Simulation summary

LDA predicts that a sheet of Bi3SbSe3Te3 [Pm] (1 layer) has an E_vac − E_VBM of 5.48 eV.

rev-vdW-DF2 predicts that Sn₂SSe [Pmc2₁, no. 26] has a cell volume per atom of 26.1 Å³ per atom.

PBE gives a (0001) slab of alpha-Ga₂O₃ (9.0 Å thick) an E_vac − E_CBM of 3.94 eV. In the lab, Ga2O3 (C2/m) shows an electron affinity of 4 eV (approximate).

PBEsol predicts that MnNiAs₂O₆ [R3m, no. 160] has an electron effective mass m* of 0.74 m_e.

r²SCAN gives a sheet of NaBiCl4 [C2/m] (2 layers) an E_vac − E_VBM of 7.85 eV.

PBE gives a (010) slab of gallium aluminum arsenide (Ga₄AlAs₅) [Cm, no. 8] (6.1 Å thick) a mean nearest-neighbor separation of 2.482 angstrom, a slab thickness between the outermost nuclei of 4.559 angstrom and a minimum nearest-neighbour distance of 2.458 angstrom.

PBEsol gives BaSrTiSnO6 [F-43m] a mass density of 6.248 g/cm3, a mean nearest-neighbor separation of 2.147 angstrom, a length of lattice vector a of 8.032 angstrom, an average distance between Ba and its 12 nearest neighbours of 2.840 angstrom and an average distance between Sr and its 12 nearest neighbours of 2.840 angstrom.

PBE predicts that a B-on-Be substitution (B_Be) in BeGeAs₂ [R3m, no. 160] (1 out of 7) has a DOS within ~0.4 eV of EF of 0.118 states/eV per atom.

PBE+D3(BJ) gives a P-on-S substitution (P_S) in In₄TeSe₂S [P3m1, no. 156] (1 out of 4) (remark: doubtful: the moment doesn't fit the electron count, so bands are partly filled on this k-mesh) a net spin magnetization integrated over the cell of 0.708 Bohr magnetons and a largest atomic spin magnetic moment of 0.091 Bohr magnetons.

BLYP+SOC gives the (110) surface of W [Im-3m] (8.9 Å film) a DOS within ~0.2 eV of EF of 0.741 states/eV per atom.

PBE predicts that Bi substituting for Mg (next to 2 P and 2 Se) in Mg4P2Se [P4/mmm] (1 in 16) has a DOS within ~0.4 eV of EF of 0.343 states/eV per atom.

r²SCAN predicts that the Co-Cu compound CoCu₂ [I4/mmm, no. 139] has a DOS within ~0.2 eV of EF of 0.663 states/eV per atom, an average Fermi velocity of 4.089 10⁵ m/s, a spin polarization around the Fermi energy of -59.44 % and a largest atomic spin magnetic moment of 1.847 Bohr magnetons.

HSE06@PBE gives a free-standing 2D crystal of indium selenide (InSe) [R3m, no. 160] (2 monolayers) an E_vac − E_CBM of 4.33 eV. Experiment gives InSe (layered, R3m) an electron affinity of 4.45 eV (few layers).

PBEsol gives a neutral Ti vacancy in TiTaSi4 [Amm2] (30-atom cell, from the pure elements) a ΔEf of 2.00 eV.

PBE predicts that a (112̄0) slab of wurtzite CdTe [P6₃mc, no. 186] (11.7 Å thick) has a computed band gap Eg of 1.40 eV. Experimentally, CdTe (P63mc) has a band gap of 1.47 eV (film, UV-Vis absorption).

PBE gives the Pt-Ga compound Pt₂Ga₃ [P3̄m1, no. 164] a DOS within ~0.2 eV of EF of 0.228 states/eV per atom.